At the EAM (force field) level, L10 FeNi (remark: without LO-TO splitting) shows a highest phonon wavenumber at q = 0 (without LO–TO splitting) of 297 cm^-1.
According to PBE+D3(BJ), trigonal Te (external pressure of 0.5 GPa) (remark: without LO-TO splitting) has a highest phonon wavenumber at q = 0 (without LO–TO splitting) of 127 cm^-1. Experiment gives Te (hexagonal (trigonal) tellurium, P3121) at ambient pressure a highest zone-centre phonon of 141.1 cm⁻¹ (Raman).
According to GGA-PBEsol, the nickel silicide Ni<sub>3</sub>Si (space group Pm-3m) ((111) in-plane biaxial strain of +3.6%) (remark: without LO-TO splitting) has a highest phonon wavenumber at q = 0 (without LO–TO splitting) of 316 cm^-1.
At the PET-OMat-S (machine-learned potential) level, KLaSn2S6 (space group P4/mmm) (remark: without LO-TO splitting) shows a highest phonon wavenumber at q = 0 (without LO–TO splitting) of 320 cm^-1.
According to GGA-PBE, YTiO3 (space group Pm-3m) (remark: without LO-TO splitting) has a highest phonon wavenumber at q = 0 (without LO–TO splitting) of 670 cm^-1. When YTiO3 (Pnma) is measured, the highest zone-centre phonon is 650 cm⁻¹ (single crystal, 80 K, polarized Raman scattering).
According to SevenNet-l3i5 (machine-learned potential), the cesium gallium fluoride CsGaF<sub>4</sub> (space group I-4m2) (remark: without LO-TO splitting) has a highest phonon wavenumber at q = 0 (without LO–TO splitting) of 577 cm^-1.
At the GGA-PBE level, the gallium aluminum phosphide Ga<sub>4</sub>AlP<sub>5</sub> (space group I-4m2) (remark: without LO-TO splitting) shows a highest phonon wavenumber at q = 0 (without LO–TO splitting) of 445 cm^-1.
At the GGA-PBEsol level, MgSiTa<sub>2</sub>O<sub>8</sub> (space group P2) (remark: without LO-TO splitting) shows a highest phonon wavenumber at q = 0 (without LO–TO splitting) of 855 cm^-1.